La4Ga2O9 cuspidine: theory against experiment

### Volume
| source | value | notes |
|---|---|---|
| HSE | 16.28 Å³/atom | calculated |
| r²SCAN | 16.34 Å³/atom | calculated |
| GGA-PBEsol | 16.04 Å³/atom | calculated |
| r2SCAN+rVV10 | 16.18 Å³/atom | calculated |
| r2SCANh | 16.26 Å³/atom | calculated |
| lab | 16.34 Å³/atom | diffraction |